{"compound": "KMgAs", "space_group": "P4/nmm", "method": "LAK", "volume [Å³/atom]": 27}
{"compound": "ordered GaSe0.875S0.125", "space_group": "P3m1", "system": "(0001) biaxial strain, ε = +1%", "method": "PET-MAD-S 1.6+D3(BJ) (machine-learned potential)", "volume [Å³/atom]": 24}
{"compound": "ordered NbSe0.5S0.5", "space_group": "P-6m2", "method": "DFT-PBE", "volume [Å³/atom]": 17}
{"compound": "AlTaO4", "space_group": "Cmmm", "method": "DFT-PBEsol", "volume [Å³/atom]": 10, "measured": "AlTaO4 (C2/m): volume = 11.73 Å³/atom (diffraction)"}
{"compound": "FePtPdNi", "space_group": "P2/m", "method": "DFT-PBE", "volume [Å³/atom]": 14}
{"compound": "Cd5SSe2Te2", "space_group": "Imm2", "method": "PET-MAD-S 1.6 (machine-learned potential)", "volume [Å³/atom]": 25}
{"compound": "WAs", "space_group": "P63mc", "method": "PET-MAD-S 1.6 (machine-learned potential)", "volume [Å³/atom]": 17}
{"compound": "ordered Sn0.375Si0.125Ge0.5", "space_group": "P-43m", "system": "(001) biaxial strain, ε = -0.8%", "method": "GFN1-xTB (tight binding)", "volume [Å³/atom]": 27}
{"compound": "Sn", "space_group": "I-43d", "method": "optB88-vdW", "volume [Å³/atom]": 30, "measured": "Sn (I41/amd): volume = 27.05 Å³/atom (diffraction)"}
{"compound": "CdHgZn3S5", "space_group": "R3m", "system": "+1.6% biaxial strain in the (0001) plane", "method": "WC", "volume [Å³/atom]": 22}
{"compound": "GaAs", "space_group": "P63/mmc", "method": "GFN1-xTB (tight binding)", "volume [Å³/atom]": 20, "measured": "GaAs (F-43m): volume = 22.59 Å³/atom (diffraction)"}
{"compound": "AlGa2N3", "space_group": "Cc", "system": "-1% uniaxial strain along [100]", "method": "PET-OMat-S (machine-learned potential)", "volume [Å³/atom]": 11}
{"compound": "SrAg4CTe", "space_group": "R3m", "method": "PET-MAD-S 1.6 (machine-learned potential)", "volume [Å³/atom]": 21}
{"compound": "TaMoCN", "space_group": "P3m1", "method": "DFT-PBE", "volume [Å³/atom]": 11}
{"compound": "TiSn3S7Se", "space_group": "P3m1", "system": "uniaxial [1-100] strain of -0.8%", "method": "PBE+D3(BJ)", "volume [Å³/atom]": 22}
{"compound": "Si", "space_group": "C2/m", "system": "(001) biaxial strain, ε = -0.8%", "method": "DFT-PBEsol", "volume [Å³/atom]": 21, "measured": "unstrained Si (Fd-3m): volume = 20.02 Å³/atom (diffraction)"}